Compound & Symmetry & System & expt. & Method & Remark & Result \\
\hline
K16Na2Ni9O18 & I4/mmm & - & - & r²SCAN+U & - & shear elastic modulus 17 GPa; modulus of elasticity 43 GPa \\
Li2W4O8I3Br7 & P-1 & - & - & r²SCAN+rVV10 & - & atomic volume 23 A^3/atom \\
YInSe2 & R-3m & temperature: 600, bands: hse06, carriers: holes, doping: 19 & - & AMSET without the carriers' screening of phonons (r²SCAN's bands fitted to HSE06's, with spin-orbit coupling) & - & AMSET-calculated hole mobility μ$_h$ at 600 K 33 cm²/(V s); hole mobility μ$_h$ at 600 K along the second-highest-mobility axis (AMSET) 21 cm²/(V s); POP share of the total hole scattering rate at 600 K (pure crystal) 97 %; polar optical phonon scattering rate of holes in the pure crystal at 600 K 217.6 per ps; AMSET-calculated mobility at 600 K for a hole concentration of 10¹⁹ cm⁻³ 32 cm²/(V s); AMSET electrical conductivity at 600 K for a hole concentration of 10¹⁹ cm⁻³ 52 S/cm \\
ordered PtHg$_{0.25}$Zn$_{0.75}$(100) slab & Pmmm, #47 & - & - & r2SCAN meta-GGA & - & surface energy per unit area 1.0 J/m^2 \\
Pt$_5$SbSe$_3$(10$\bar{2}$) slab & Pc, #7 & - & - & r2SCAN meta-GGA & - & surface energy per unit area 0.8 J/m^2 \\
beta-As2Te3 & R-3m & - & bulk modulus = 37 GPa (295 K, synchrotron powder XRD in a diamond anvil cell) & r²SCAN+D4 & - & bulk modulus B 31 GPa \\
TiRuAl2Si2 & F222 & - & - & r2SCAN meta-GGA & - & theoretical density 5.09 g/cm^3; cohesive energy per atom 5.07 eV/atom; density of states at the Fermi level 0.545 per eV per atom \\
Ba6Ni5O15 & R32 & temperature: 300 & - & Boltzmann equation in the hybrid HSE06 & without scattering by spins & orientationally averaged κ$_{ph}$ at T = 300 K from the BTE with HSE06 force constants 2.14 W/(m K); lattice thermal conductivity along the least conductive direction at 300 K (BTE, HSE06) 1.84 W/(m K); lattice thermal conductivity anisotropy ratio κ$_{max}$/κ$_{min}$ at 300 K (BTE, HSE06) 1.49 \\
CaMg2Bi2 & P-3m1 & temperature: 300, grain: 50 & thermal conductivity = 2.91 W/(m K) (polycrystal, 295 K, less the electrons' part, measured total less Wiedemann-Franz electronic part) & Boltzmann equation in r²SCAN & - & r2SCAN BTE lattice thermal conductivity at 300 K, averaged over x, y and z 4.73 W/(m K); smallest principal value of the lattice thermal conductivity tensor at 300 K from the Boltzmann transport equation with r²SCAN 4.67 W/(m K); r2SCAN Boltzmann-transport lattice thermal conductivity anisotropy (highest/lowest direction) at 300 K 1.04; mean relative phonon linewidth at 300 K (BTE, r2SCAN) 1.44 %; proportion of κ$_L$ due to wave-like phonon tunnelling at 300 K (Boltzmann equation, r2SCAN) 1.07 %; r2SCAN orientationally averaged lattice thermal conductivity κ$_{lat}$ for 50 nm grains at 300 K 2.2 W/(m K) \\
Mg2CoGaGe2 & P-4m2 & (110) surface, no spin & - & r2SCAN meta-GGA & - & surface energy per unit area 0.8 J/m^2 \\
CaYHf$_2$N$_4$ & P2/m, #10 & - & - & r2SCAN meta-GGA & - & formation energy from the elements -1.9 eV/atom \\
Al11O15N & P1 & (1-10) surface & - & r2SCAN meta-GGA & may be polar & surface energy per unit area 1.7 J/m^2 \\